Benchmark for ErSF (P4/nmm)

### Volume
| source | value | notes |
|---|---|---|
| r²SCAN+rVV10 | 15.43 Å³/atom | calculated |
| DFT (r2SCAN) | 15.61 Å³/atom | calculated |
| DFT (PBE) | 15.94 Å³/atom | calculated |
| expt. | 15.94 Å³/atom | diffraction |

### Density
| source | value | notes |
|---|---|---|
| DFT (PBE) | 7.58 g/cm³ | calculated |
| r²SCAN+rVV10 | 7.83 g/cm³ | calculated |
| DFT (r2SCAN) | 7.72 g/cm³ | calculated |
| expt. | 7.63 g/cm³ | tetragonal PbFCl type, X-ray density |